Calculations on Ni$_{2}$Sr$_{8}$GeSi (#187) with r²SCAN yield a V/N of 39.4 Å3/atom. Calculations on Ba3Hg2 (P4/mbm) with r²SCAN yield a V/N of 41.9 Å3/atom. Calculations on ZnBr$_{2}$ (#166) with r²SCAN+rVV10 yield a V/N of 25.0 Å3/atom. Measurements on ZnBr2 (I41/acd) find a volume of 29.42 Å³/atom (diffraction). Calculations on ZnAuGe (#216) with DFT-LDA yield a V/N of 17.9 Å3/atom.